Simulation summary

At the HSE level, Co1 Mn1 Se4 Zn2 [P$\bar{4}$2m] shows a volume of 24.3 Å³/atom.

According to DFT-LDA, B2 Ga3 N1 P4 [R3m] has a volume of 14.5 Å³/atom.

At the rMS-RPBEl level, Cu1 Nb1 Pt1 Rh1 [I$\bar{4}$m2] shows a volume of 14.4 Å³/atom.

At the DFT-LDA level, InAlTe3 [C2/m] shows a volume of 31.0 Å³/atom.

At the MACE-MPA-0 (machine-learned potential) level, Bi1 In1 S3 [R$\bar{3}$] shows a volume of 25.2 Å³/atom.

According to GGA-PBEsol, C3 V4 [Cmmm] has a volume of 9.7 Å³/atom.

According to r²SCAN, wurtzite-derived Mg2SbN3 [Cmc21] has a volume of 13.5 Å³/atom.

According to r²SCAN, ordered Hf$_{0.5}$Ti$_{0.5}$WSi$_2$ [Pm] has a volume of 15.0 Å³/atom.

At the GGA-PBEsol level, V5Al [P4/mmm] shows a volume of 13.3 Å³/atom.

According to OFR2, ordered TiPtNiIn$_{0.5}$Al$_{0.5}$ [P$\bar{4}$m2] (-0.5% uniaxial strain along [001]) has a volume of 14.5 Å³/atom.

At the rMS-RPBEl level, Cs1 K1 Se1 [R$\bar{3}$m] shows a volume of 48.1 Å³/atom.

As measured, PbO2 (P42/mnm) has a volume of 13.88 Å³/atom (diffraction). At the DFT-LDA level, plattnerite (PbO$_2$) shows a volume of 13.8 Å³/atom.

According to HSE, As1 Ba2 F2 Sb1 Zn2 [P4mm] has a volume of 23.0 Å³/atom.

According to SevenNet-l3i5 (machine-learned potential), Hf1 Mg1 O3 [R$\bar{3}$] has a volume of 11.7 Å³/atom.

At the r²SCAN+SOC level, Ba3 S4 Sn1 [Pmm2] (at 6 GPa) shows a volume of 27.0 Å³/atom.

According to r²SCAN, ordered Ga$_{0.75}$Al$_{0.25}$As$_{0.25}$P$_{0.75}$ [Pmm2] has a volume of 20.9 Å³/atom.

At the rVV10 level, At3 Br1 Hg2 [Cm] shows a volume of 39.2 Å³/atom.

At the HSE level, Ca1 Mg2 O4 V1 [Cmmm] (remark: not the ground state) shows a volume of 10.7 Å³/atom.

At the GGA-PBEsol level, Bi1 F4 Tl1 [P4/mmm] shows a volume of 17.4 Å³/atom.

In experiments on Si1 Zr2 (I4/mcm), the volume is 19.29 Å³/atom (diffraction). According to PET-MAD-S 1.6 (machine-learned potential), Si1 Zr2 [I4/mcm] has a volume of 19.6 Å³/atom.

According to r²SCAN, Bi1 La4 O4 Sb1 [Cmmm] has a volume of 23.3 Å³/atom.

Experiment gives unstrained B1 W2 (I4/mcm) a volume of 12.26 Å³/atom (diffraction). According to SCAN+rVV10, B1 W2 [I4/mcm] (+4.5% uniaxial strain along [100]) has a volume of 12.3 Å³/atom.

As measured, unstrained MoTe2 (P63/mmc) has a volume of 24.96 Å³/atom (diffraction). At the rev-vdW-DF2 level, 2H-MoTe$_2$ [P6$_3$/mmc] (+0.75% uniaxial strain along [1-100]) shows a volume of 25.7 Å³/atom.

According to r²SCAN, ordered Sr$_{0.5}$Ca$_{1.5}$MgSe$_3$ [C2] has a volume of 25.1 Å³/atom.